Computed values

formula  space group  system  method  remark  result  experimental value
klockmannite CuSe  -  at 9 GPa  PET-OMAD-S (machine-learned potential)  -  mean atomic volume 18 A^3/atom  CuSe (P63/mmc) at ambient pressure: volume 19.31 Å³/atom (diffraction)
tetragonal Fe-Co-Ni compound Fe₂CoNi  P4/mmm  -  optB88-vdW  -  magnetic moment 1.7 μB per atom  -
MoReS2Te2  P-6m2  at 3 GPa  DFT (LDA)  -  average DOS within approximately ±0.2 eV of the Fermi level 0.416 states/eV per atom  -
cubic copper oxide Cu₂O  Pn-3m  -  rigid-ion Morse (force field)  -  stiffness matrix element C11 105.8 GPa; stiffness matrix element C12 113.9 GPa; stiffness matrix element C44 19.63 GPa  C11 116.5 GPa (pulse-echo), C12 105 GPa, C44 10.9 GPa (4 K, ultrasonic pulse echo)
orthorhombic tantalum niobium phosphide TaNbP₂  Imm2  +1% biaxial strain in the (001) plane  DFT-PBEsol  -  a-axis length 3.340 Å; lattice constant b 3.354 Å; unit-cell edge length c 11.19 Å; crystallographic density Dx 8.899 g/cm³; average nearest-neighbor distance 2.519 Å; minimum first-shell distance around P 2.518 Å  -
tetragonal Cd₂STe  P-4m2  -  LAK  without LO-TO splitting  highest Γ-point phonon frequency 227 cm-1  -
orthorhombic lead titanium vanadium selenide Pb₂TiVSe₆  Pmm2  -  DFT-r2SCAN  doubtful: it includes the strain energy of another functional's geometry  ΔEf -0.7 eV/atom  -
Cd2BiAsTe6  P31m  -  DFT-PBE  -  crystallographic density Dx 6.499 g/cm³; average nearest-neighbor distance 2.889 Å; a-axis length 7.179 Å; unit-cell edge length c 7.294 Å; mean As-site bond distance (CN = 3) 2.666 Å  -
orthorhombic lithium lanthanum cadmium phosphide LiLaCdP₂  Pmmm  -  DFT-PBEsol  -  a-axis length 3.988 Å; lattice constant b 4.107 Å; unit-cell edge length c 5.850 Å; crystallographic density Dx 5.550 g/cm³; average nearest-neighbor distance 2.612 Å  -
tungsten selenide WSe₂  -  ultrathin sheet  PBE0@PBE  -  electron affinity (EA) 2.8 eV  -
orthorhombic barium strontium zirconium oxide BaSrZr₂O₆  Pmm2  -  DFT-PBE  -  mean atomic volume 15 A^3/atom  -
tetragonal LuSiGeNbO₈  I-4m2  -  DFT-PBE  -  mean atomic volume 12 A^3/atom  -
orthorhombic AlGaNP  Pmc2₁  -1.5% biaxial strain in the (001) plane  RPBE+D3  -  strain energy Es 5.816 meV atom⁻¹; average in-plane normal stress (+ tensile, − compressive) -4.058 GPa  -
cubic GeTiO₃  -  -  DFT-PBEsol  without LO-TO splitting  highest Γ-point phonon frequency 579 cm-1  -
hexagonal molybdenum hafnium telluride MoHfTe₄  P-6m2  -  PET-OMat-S (machine-learned potential)  doubtful: it includes the strain energy of another functional's geometry  ΔEf -0.4 eV/atom  -
cubic Li-Zn-Au-Sn compound LiZnAuSn  F-43m  -  DFT (LDA)  doubtful  average vF 10.76 10⁵ m/s  -
open-framework Si (Si24)  -  at 8 GPa  GW (G₀W₀@PBE)  -  computed minimum direct band gap 0.942 eV  Si (Cmcm) at ambient pressure: smallest direct gap 1.39 eV (powder, optical absorption edge)
hexagonal AlGa₂B₃N₆  P-6  -  HSEsol  -  computed minimum direct band gap 3.791 eV  -
L12 Pt₃Mn  -  at 12 GPa  DFT-PBEsol  -  a-axis length 3.817 Å; crystallographic density Dx 19.12 g/cm³; average nearest-neighbor distance 2.699 Å; minimum first-shell distance around Mn 2.699 Å; longest Mn–X distance (X = first-shell neighbor) 2.699 Å; relative volume change -4.202 %  Pt3Mn (Pm-3m) at ambient pressure: a = 3.9 Å (diffraction)
monoclinic GaB₄As₅  Cm  -  PET-OMAD-S (machine-learned potential)  without LO-TO splitting  highest Γ-point phonon frequency 666 cm-1  -
NaCl-type HfC  -  +2.25% shear strain between [001] and [110]  DFT (LDA)  without LO-TO splitting  highest Γ-point phonon frequency 468 cm-1  -
orthorhombic strontium titanium silicide SrTiSi₂  Pmc2₁  -  DFT-PBEsol  -  ΔEf -0.3 eV/atom  -
rhombohedral ZnSiO₃  R32  -1% uniaxial strain along [0001]  MACE-MPA-0 (machine-learned potential)  -  strain energy Es 1.039 meV atom⁻¹; uniaxial stress σ (positive in tension) -3.679 GPa  -
ilmenite-type MgGeO₃  R-3  -  DFT-r2SCAN  -  effective mass of electrons 0.36 m_0  -